When beta-gallium(II) selenide is calculated with HSE06+D3, the calculated band gap is 1.95 eV. Experiment gives it a band gap of 2.0 eV. When ZnCd2MgSe4 (Pm) (pressure: 1 GPa) is calculated with DFT (LDA), the calculated band gap is 0.94 eV. When BiCaAsO6 (P312) (biaxially strained by +1% in the (11-20) plane, cell otherwise fixed) is calculated with DFT (LDA), the calculated band gap is 1.49 eV. When Cs2MoF5 (P4/mmm) (+0.75% biaxial strain in the (001) plane) is calculated with r²SCAN+D3(BJ)-ATM (remark: not the ground state), the calculated band gap is 1.99 eV.